Computed values

Q: What does r²SCAN give for zinc-blende CdSe (F-43m)?
A: The polycrystalline shear modulus in the Voigt-Reuss-Hill approximation is 15.31 GPa, the modulus of elasticity (Hill average) is 41.84 GPa, the elastic stiffness coefficient c11 is 63.47 GPa, the elastic stiffness coefficient c12 is 46.46 GPa and the elastic stiffness coefficient c44 is 22.68 GPa.
Experiment gives CdSe (F-43m) a Young's modulus of 53 GPa (film, on GaSb (211)B substrate, nanoindentation). Experiment gives CdSe (P63mc) a shear modulus of 15 GPa (polycrystal, 298 K).

Q: What does PBE+D3(BJ) give for orthorhombic LiC (Immm)?
A: The calculated bandgap energy is 3.20 eV.

Task: estimate the WC result for rhombohedral ordered In0.5Ga1.5O3 (R3) (+1.5% biaxial strain in the (0001) plane).
Answer: m_e* 0.20 mₑ

Task: estimate the PET-OMAD-S (machine-learned potential) result for tetragonal Si2C3 (I-4m2).
Answer: mean atomic volume 9.4 A^3/atom

Task: estimate the r2SCAN+D3(BJ) result for trigonal Ag3Bi2SbS6 (P-3m1) (remark: doubtful: it includes the strain energy of another functional's geometry).
Answer: heat of formation -0.33 eV atom⁻¹

Task: estimate the GGA-PBEsol result for spinel CdAl2O4 (+1.6% uniaxial strain along [001]).
Answer: softest optical mode frequency at q = 0 (negative if unstable) 134.8 cm⁻¹, average high-frequency dielectric constant 3.757, mean long-wavelength refractive index 1.938 and signed birefringence (n_ε − n_ω) 0.010

Task: estimate the GGA-PBE result for rhombohedral GaFeO3 (R32) (-1.2% biaxial strain in the (11-20) plane) (remark: not the ground state).
Answer: maximum local spin moment 4.029 Bohr magnetons, elastic strain energy 3.014 meV/atom and mean in-plane stress (negative in compression) -3.706 GPa
As measured, unstrained GaFeO3 (Pna21) has an ordered moment of 3.9 μB (for Fe, Fe1 site).

Task: estimate the DFT-LDA result for monoclinic CuZn3O4 (Cm).
Answer: electronic DOS in a window of about ±0.2 eV centered on the Fermi energy 0.310 states/eV per atom, spin polarisation near the Fermi level -93.37 % and maximum local spin moment 0.552 Bohr magnetons